tetragonal KCN (I4mm, tetragonal) was studied in r2SCAN, where its net spin moment equals 0.00 Bohr magnetons per atom.
monoclinic CaPb2TeO6 (C2/c, monoclinic) was studied in r2SCAN, where its net spin moment equals 0.00 Bohr magnetons per atom.
Within PBE, Rb2CoO3 (Cmcm) is found to have a net spin moment of 0.00 Bohr magnetons per atom.
Within r2SCAN, tetragonal VNiPt2 (I4/mmm, tetragonal) is found to have a net spin moment of 0.00 Bohr magnetons per atom.
Within r2SCAN, tetragonal Sr3CoON2 (P4/mmm, tetragonal) is found to have a net spin moment of 0.00 Bohr magnetons per atom.
Within r2SCAN, cubic LiRh2Pb (Fm-3m, cubic) is found to have a net spin moment of 0.00 Bohr magnetons per atom.
orthorhombic LiCu2AlP2 (Ibam, orthorhombic) was studied in vdW-DF3-opt2, where its net spin moment equals 0.00 Bohr magnetons per atom.
Within r2SCAN+rVV10, tetragonal CuSeO3 (P4/nmm, tetragonal) is found to have a net spin moment of 0.00 Bohr magnetons per atom. Measurements on CuSeO3 (Pnma) find a saturation moment per atom of 0.14 μB (powder, magnetometry).